First-principles data

| compound | space group | system | method | result | measured |
|---|---|---|---|---|---|
| rhombohedral CoBO₃ | R3̄c | - | HSE06 hybrid DFT | calculated energy gap 3.29 eV | - |
| tetragonal BePt₅Si₂ | P4/nmm | (103) slab | r2SCAN meta-GGA | surface energy σ 1.46 J/m2 | - |
| hexagonal Al₂Tc | P6₂22 | - | r2SCAN meta-GGA | net spin moment 0.00 μB per atom | - |
| K8Bi3Ta5O24 | R3m | - | HSE06 hybrid DFT | E_form -2.09 eV/atom | - |
| rhombohedral ZnCdSeS | R3m | - | r2SCAN meta-GGA | highest principal lattice thermal conductivity (LTC) at room temperature from an r2SCAN phonon BTE calculation 5.89 W m⁻¹ K⁻¹ | - |
| monoclinic NbSn₂Pb₄AsO₁₃ | C2 | temperature: 300 | Boltzmann equation in r2SCAN | mean phonon Γ/ω at room temperature (r2SCAN BTE) 8.52 % | - |
| delafossite CuLaO₂ | - | - | r2SCAN meta-GGA | atomic volume 18.1 Å3/atom | volume = 18.10 Å³/atom (diffraction) |
| Sr2AgHg2V3O12 | I41/acd | - | HSE06 hybrid DFT | calculated Eg (direct) 3.39 eV | - |
| hexagonal Ta₃HfN₄ | P6̄m2 | - | r2SCAN meta-GGA | K0 325 GPa | - |
| PdSbTe | P213 | - | r2SCAN+rVV10 | net spin moment 0.00 μB per atom | - |
| orthorhombic Ra₂SiO₄ | Pnma | - | r2SCAN meta-GGA | K0 76 GPa | - |
| rhombohedral Ti₃Ca₂N₅ | R3̄m | double counting: following, bands: r2scan, kelvin: 600, wavelength: 5000 | r2SCAN+DMFT at 600 K with no U on the anions | Eg from paramagnetic DMFT optics 0.0 eV; 5000 nm optical reflectivity within DMFT 80 %; α(5000 nm) from DMFT 24.4 per μm; DMFT optical conductivity integrated up to 0.5 eV, normalized to the band-structure value 92 %; share of incident solar energy absorbed by a flat surface in DMFT 67 %; light transmittance τv (metal film, thickness 10 nm, DMFT) 58 % | - |